Computed values

Ca2TiCrO6 [P4/mmm, No. 123] / DFT (PBEsol) / heat of formation: -2.9 eV/atom
VFeP8 [C2/c] / DFT (PBE) / cell length a: 5.190 Å / unit-cell parameter b: 10.79 Å / c-axis length: 11.07 Å / β (conventional cell): 94.80 °
InGa2Sb2As [Imm2, No. 44] / DFT (PBEsol) / crystallographic density D_x: 5.567 g/cm^3 / average nearest-neighbor distance: 2.603 Å / cell length a: 4.306 Å / unit-cell parameter b: 4.326 Å / c-axis length: 18.34 Å / mean distance between the antimony site and the 4 closest atoms: 2.676 Å
YScIn2N4 [C2, No. 5] / DFT-LDA / harmonic mean of the directional hole effective masses: 0.621 m_e
BeCd3S2Se2 [P3m1, No. 156] / DFT (PBE) / electron band mass: 0.14 m_e
PtNiGeSi [Pmn21] / MACE-MPA-0 (machine-learned potential) / frequency of the lowest Γ-point optical mode (negative values denote imaginary frequencies): 62.94 cm-1
Cd3HgSe2Te2 [Pmm2, No. 25], -3% biaxial strain in the (001) plane, other dimensions held / SCAN / calculated energy band gap: 0.4 eV
Co2PF [R-3m, No. 166] / DFT (PBEsol) / cell volume per atom: 10 Å³ per atom
Mo4SSe7 [P3m1, No. 156], +1% biaxial strain in the (0001) plane / PET-MAD-S 1.6+D3(BJ) (machine-learned potential) / cell volume per atom: 21 Å³ per atom
LiLaPbP2 [Pmmm, No. 47] / revTPSS (remark: doubtful: it includes the strain energy of another functional's geometry) / heat of formation: -0.8 eV/atom
AlB3P4 [Imm2, No. 44] / PBE+D3(BJ) / crystallographic density D_x: 2.271 g/cm^3 / average nearest-neighbor distance: 1.914 Å / cell length a: 3.346 Å / unit-cell parameter b: 13.39 Å / c-axis length: 5.983 Å / average distance from the P site to its first coordination shell: 1.916 Å
Si4GeSn3 [Cm, No. 8] / DFT-LDA / K_0: 66 GPa
CdMg4S3Se2 [R3m, No. 160] / PET-MAD-S 1.6 (machine-learned potential) / frequency of the lowest Γ-point optical mode (negative values denote imaginary frequencies): 35.37 cm-1
fergusonite LuTaO4 [C2/c, No. 15] / DFT (PBEsol) (remark: doubtful: it includes the strain energy of another functional's geometry) / ΔE relative to Pc: -31.80 meV atom⁻¹
NaNiNbO4 [P4322] / PBE+U / cell length a: 6.343 Å / c-axis length: 8.732 Å
WReS4, two-dimensional crystal, -1% uniaxial strain along a shortest lattice vector / DFT (r2SCAN) / average DOS within approximately ±0.2 eV of the Fermi level: 0.555 states/eV per atom / E_strained − E_unstrained: -0.098 meV atom⁻¹ / σ_2D (uniaxial, tensile positive): -0.091 N/m
monoclinic Ga2S3 [Cc] / MACE-MPA-0+D3(BJ) (machine-learned potential) / cell volume per atom: 22 Å³ per atom; vs lab value: volume 21.34 Å³/atom (294 K, diffraction)
Ni2FeSi [Fm-3m], on the lattice of Ru2FeSi / DFT (PBE) / average nearest-neighbor distance: 2.556 Å / mean distance between the nickel site and the 8 closest atoms: 2.556 Å
Cd5Se4Te [Imm2, No. 44] / PET-OMAD-S (machine-learned potential) / modulus of rigidity (Hill average): 14.45 GPa / isotropic Young's modulus in the Voigt–Reuss–Hill (VRH) scheme: 39.44 GPa / Poisson's ratio (Hill): 0.364 / isotropic aggregate V_P: 3.446 km s⁻¹ / v_t (polycrystal): 1.592 km s⁻¹ / Debye characteristic temperature from elastic data: 173.2 K
RuNiPtAl2 [I4mm, No. 107] / WC (remark: doubtful: it includes the strain energy of another functional's geometry) / heat of formation: -0.3 eV/atom
Cd2Zn2S3Se [P3m1, No. 156], +1.5% uniaxial strain along [0001] / Stillinger-Weber (force field) / cell volume per atom: 23 Å³ per atom
Fe3Co2Mn [P-3m1, No. 164], +1% biaxial strain in the (0001) plane / DFT (PBEsol) / calculated energy band gap: 0.0 eV
HfSe2, sheet / RPBE / VBM depth below vacuum: 5.7 eV
Ca2TiSnO6 [P4/mmm, No. 123] / DFT (PBE) / crystallographic density D_x: 4.519 g/cm^3 / average nearest-neighbor distance: 2.129 Å / cell length a: 5.617 Å / c-axis length: 3.991 Å / mean distance between the calcium site and the 12 closest atoms: 2.814 Å
Y3Ni13B2 [P6/mmm, No. 191], +1% biaxial strain in the (0001) plane / DFT (PBEsol) / cell volume per atom: 12 Å³ per atom
InGaAlP3 [Cm], -3% uniaxial strain along [010] / GFN1-xTB (tight binding) / cell volume per atom: 23 Å³ per atom
Sc4SeS5, sheet / rev-vdW-DF2 (remark: doubtful) / VBM depth below vacuum: 6.7 eV
nitratine (NaNO3) [R-3c, No. 167], -0.5% uniaxial strain along [11-20] / DFT (r2SCAN) (remark: doubtful) / harmonic mean of the directional hole effective masses: 6.727 m_e
ZrTiSi2 [Pmc2_1, No. 26], +1% uniaxial strain along [100] / DFT-LDA / cell length a: 3.715 Å / unit-cell parameter b: 5.104 Å / c-axis length: 6.669 Å / crystallographic density D_x: 5.128 g/cm^3 / average nearest-neighbor distance: 2.522 Å / shortest Zr–neighbor distance in the first coordination shell: 2.614 Å
InAl5N6 [P3m1, No. 156], -2.4% biaxial strain in the (0001) plane / DFT-LDA / cell volume per atom: 11 Å³ per atom
LuYAl2O6 [I-42m, No. 121] / PBE0 / calculated minimum direct energy gap: 6.218 eV
Ni4Cu5Sn3 [P3m1, No. 156] / DFT-LDA / cell volume per atom: 13 Å³ per atom